Formula  Space group  Method  Formation energy [eV/atom]  experiment
La2O2S (lanthanum oxysulphide)  Pnnm  DFT-r2SCAN  -3.4  La2O2S (P-3m1): formation enthalpy -1724 kJ/mol (powder, average of compiled experimental values)